Computed values

At the PBEsol level, the (001) surface plane of Ti8C2N (C2/m) (13.4 Å thick layer) shows a DOS within ~0.2 eV of EF of 1.025 states/eV per atom.

At the HSE06 level, Sc6AlN7 (C2/m) shows a formation enthalpy of -1.93 eV atom⁻¹.

At the r2SCAN level, the (100) surface plane of scandium niobium silicide Sc2NbSi2 (P4/mbm) (13.7 Å thick layer) shows a mean nearest-neighbour (NN) spacing of 2.594 Å, a film thickness measured between the outermost atomic centers of 12.54 Å and a shortest interatomic distance of 2.413 Å.

According to HSE06+D3(BJ), a sheet of GaAlSe3 (C2/m) (2 layers) has a calculated electronic band gap of 2.44 eV.

At the vdW-DF3-opt2 level, NiSn intermetallic (P6/mmm) shows a DOS within ~0.2 eV of EF of 0.620 states/eV per atom.

At the AM05 level, O at the N position (O_N) (next to 2 Mg, 3 Nb and 1 Sc) in magnesium scandium niobium nitride MgScNb2N4 (P2/m) (on 1 of 16 sublattice sites) (remark: doubtful: it includes the strain energy of another functional's geometry) shows a ΔE_sub of -2.13 eV.

At the PBEsol level, the (11-20) surface plane of SrCaAu2Sn2 intermetallic (P-3m1) (4.8 Å thick layer) shows a DOS within ~0.2 eV of EF of 0.474 states/eV per atom.

At the PBEsol+DMFT level, Ni4Au3Al (Fmmm) shows a maximum PM-phase persistent d-shell moment of 0.163 Bohr magnetons, a largest instantaneous d-shell magnetic moment of 0.987 Bohr magnetons and a quasiparticle mass enhancement of 1.679.

According to PBEsol, TaPd3 intermetallic (P21/m) has a minimum optical phonon frequency ω_min at the Γ point (imaginary modes negative) of 72.57 1/cm.

According to rVV10, a 2D slab of zirconium vanadium tin selenide ZrVSnSe6 (Cm) (1 layer thick) has a cleavage energy of 0.41 J m⁻².

According to PET-OMAD-S+D3(BJ) (machine-learned potential), a neutral Ga vacancy (V_Ga) (site 5 of 5) in indium gallium arsenide In3Ga5As8 (Pm) (32-site supercell, all Δμ = 0 relative to the elemental phases) has an energy of formation of 2.86 eV.

At the PBEsol level, the (100) surface plane of magnesium mercury telluride MgHg2Te3 (Cmc21) (13.7 Å thick layer) shows a specific surface energy of 0.14 J m⁻².

According to N12, the (110) surface plane of scandium chromium fluoride Sc2CrF8 (C2/m) (15.3 Å thick layer) has a largest single-site spin moment (m_max) of 3.648 Bohr magnetons.

At the rev-vdW-DF2 level, the (100) surface plane of Pd4AuSn intermetallic (C2/m) (8.4 Å thick layer) shows a DOS within ~0.2 eV of EF of 0.465 states/eV per atom.

At the r2SCAN+D3(BJ)-ATM level, the (101) surface plane of V5W4Ru intermetallic (P4/mmm) (8.9 Å thick layer) shows a specific surface energy of 3.91 J m⁻².

According to PBEsol, the (100) surface plane of BaAl2Sn2 intermetallic (I4/mmm) (4.7 Å thick layer) has a work function of 3.81 eV.

At the MACE-MPA-0 (machine-learned potential) level, the barium strontium calcium oxide Ba2Sr3CaO6 (C2) shows a shear modulus (VRH average) of 46.82 GPa, a Young's modulus (Voigt–Reuss–Hill average) of 116.8 GPa, an ω_max(Γ) of the simulation cell of 402.8 1/cm, a mixing energy relative to Sr5CaO6 and Ba5CaO6 in the C2/m structure of 19.70 meV per atom, a Poisson's ratio from the Hill-averaged bulk and shear moduli of 0.248 and an isotropic aggregate VP of 5.252 km s⁻¹.

According to r2SCAN, the (100) surface plane of Ba2OHI (C2/m) (18.2 Å thick layer) has an electron affinity of 1.24 eV.

At the HSE06 level, the (10-10) surface plane of ZrNi3Zn2 intermetallic (P-3m1) (7.2 Å thick layer) shows a calculated electronic band gap of 0.00 eV.

According to HSE06, corundum-type In2O3 (R-3c) has a calculated Eg (direct) of 2.768 eV. In experiments on In2O3 (Ia-3), the optical gap is 3.7 eV (roughly, the onset of strong absorption, above a weak onset, at an unstated temperature).

According to HSE06, Cr at the B position (Cr_B) in c-BN (on 1 of 27 sublattice sites) has a calculated max. energy gap near EF of 2.462 eV, a total magnetic moment per cell of 3 Bohr magnetons and a largest single-site spin moment (m_max) of 2.667 Bohr magnetons. Measurements on undoped BN (zincblende, F-43m) find a band gap of 6.4 eV (300 K).

At the PBEsol+D3 level, Sb substituting for Sn in SnS2 (I-42d) (1 in 10) shows a total magnetic moment per cell of 1 Bohr magnetons and a largest single-site spin moment (m_max) of 0.194 Bohr magnetons.

At the PBEsol level, the sodium beryllium phosphide NaBeP (P4/nmm) shows a volume per atom of 15.6 A^3/atom.

According to PBEsol, the (100) surface plane of niobium chromium nitride Nb4CrN5 (I4/m) (10.3 Å thick layer) has a specific surface energy of 1.61 J m⁻².

According to rVV10, a neutral Cl vacancy (V_Cl) (site 2 of 3) in Ru2Cl5I (Amm2) (32-atom supercell) has a DOS within ~0.4 eV of EF of 0.791 states/eV per atom.

At the r2SCAN+rVV10 level, the (110) surface of CrNi5 (P4/mmm) (8.6 Å film) (remark: doubtful: the cells may be in different spin or electronic states, so their differences needn't come from the stated change) shows a specific surface energy of 2.82 J m⁻².

At the r2SCAN level, Ru at the Ta position (Ru_Ta) in tantalum sulfide TaS2 (R-3m) (doped with 25% ruthenium) shows a DOS within ~0.4 eV of EF of 0.470 states/eV per atom, a spin polarization near the Fermi level of -19.82 %, a total magnetic moment per cell of 1.841 Bohr magnetons and a largest single-site spin moment (m_max) of 1.276 Bohr magnetons.

According to WC, the (100) surface of Nb2PdSi2 (P4/mbm) (19.1 Å film) has a DOS within ~0.2 eV of EF of 0.703 states/eV per atom.

According to r2SCAN+rVV10, the (110) surface plane of PbBrI (Pnma) (10.0 Å thick layer) has an electron affinity of 3.30 eV.

According to MACE-MPA-0 (machine-learned potential), a neutral V vacancy in LaV2Si2C (P4/mmm) (24-atom cell, from the pure elements) has an energy of formation of 3.56 eV.

At the HISS level, Zr4C3Si (P63/mmc) (remark: doubtful) shows a DOS within ~0.4 eV of EF of 0.165 states/eV per atom.

At the r2SCAN+rVV10 level, Ni at the Sb position (Ni_Sb) (3-fold site) in Sb2AsS2 (C2/m) (on 1 of 12 sublattice sites) shows a total magnetic moment per cell of 1.003 Bohr magnetons and a largest single-site spin moment (m_max) of 0.640 Bohr magnetons.